At the HSE06 hybrid DFT level, Ca4SnTe5 [No. 11] shows a theoretical minimum direct band gap of 1.20 eV and a theoretical energy gap including spin-orbit interaction of 1.14 eV.
At the the study of a defect (r²SCAN+rVV10, against HSE06's band edges) level, the point defect H_{i} in K3SiPo3 [No. 15] shows an E_f(defect) at EF = (EV + EC)/2 for the most favorable chemical potentials of 1.66 eV and an E_f(H_i⁺, EF = E_VBM) of 0.71 eV.
According to r2SCAN meta-GGA, Li5CoN3 [No. 59] has a heat of formation of -0.41 eV atom⁻¹.
At the r2SCAN meta-GGA level, the (001) surface of Pm2Zr2O7 [P21] shows a surface energy per unit area of 1.53 J m-2.
According to r2SCAN meta-GGA, TlTaF6 [No. 166] has a net magnetization of 0.00 μB per atom.
Measurements on AgBF4 (Pnma) find a volume of 12.09 Å³/atom (diffraction). At the r2SCAN meta-GGA level, silver tetrafluoroborate [No. 82] shows an atomic volume of 12.0 Å3/atom.
In the lab, GaAlO3 (alloy, R-3c) shows a band gap of 6.45 eV (film, XPS energy-loss onset). According to r2SCAN meta-GGA, GaAlO3 [No. 33] has a theoretical band gap of 4.42 eV.
According to r²SCAN+rVV10, Sr4CuSbTe3 [No. 194] has a net magnetization of 0.00 μB per atom.
At the r2SCAN meta-GGA level, Sc3HgC [Pm-3m] shows a surface energy of the most stable facet and termination of 1.04 J m-2 and a work function of the most stable termination of the lowest-energy surface of 3.13 eV.
According to r2SCAN meta-GGA, the (10-11) facet of MgTiO2 [No. 194] has a surface energy per unit area of 1.72 J m-2.
At the r²SCAN+rVV10 level, the (310) facet of ordered TlIn0.5Ga0.5Te2 [No. 121] shows a surface energy per unit area of 0.38 J m-2.
At the r2SCAN meta-GGA level, SnV11S16 [No. 10] shows an atomic volume of 17.4 Å3/atom.
At the HSE06 hybrid DFT level, Cu2ZnO2 [P3121] shows a theoretical minimum direct band gap of 2.16 eV.
At the r²SCAN+D4 level, Ga9Sb7Se9 [P3] shows an atomic volume of 29.7 Å3/atom.
Experiment gives InTe (I4/mcm) a density of 6.29 g/cm³ (298 K). At the r²SCAN+rVV10 level, indium monotelluride [No. 160] shows a D_calc of 5.63 g cm⁻³, an E_compound − E_competing phases of -41 meV/atom and a cohesive energy Ec of 3.01 eV atom⁻¹.
According to r2SCAN meta-GGA, Y5Pt3 [No. 193] has a theoretical band gap of 0.00 eV.
When HfO2 (phase not stated) is measured, the density is 10.2 g/cm³. At the SCAN level, hafnium oxide [No. 148] shows a D_calc of 9.49 g cm⁻³.
When CrTaO4 (alloy, P42/mnm) is measured, the bulk modulus is 181 GPa. At the r²SCAN+U level, chromium tantalate [No. 109] shows a bulk modulus B0 of 233 GPa.
According to HSE06 with spin-orbit coupling where it matters, at 300 K, ZnBeTe2 [No. 122] has a HSE06 hole DOS mass of 0.69 m_0.
According to r2SCAN meta-GGA, Ti2NiCu3Al2 [No. 224] has a mean energy for a set of vacant lattice sites of 1.07 eV.
Experimentally, LiZnN (F-43m) has a band gap of 1.91 eV (at an unstated temperature). According to HSE06 hybrid DFT, LiZnN [F-43m] has a theoretical minimum direct band gap of 1.90 eV.
According to r2SCAN meta-GGA, the (001) facet of MgTa2N4 [No. 63] (remark: may be polar) has a surface energy per unit area of 1.75 J m-2.
According to HSE06 hybrid DFT, NiHf6Te8 [R-3] has a theoretical band gap of 0.00 eV.
At the r2SCAN meta-GGA level, MnCoB2 [Amm2] shows a D_calc of 6.82 g cm⁻³, an E_compound − E_competing phases of 64 meV/atom, a cohesive energy Ec of 5.40 eV atom⁻¹ and an electronic density of states at the Fermi level N(EF) of 0.40 per eV per atom.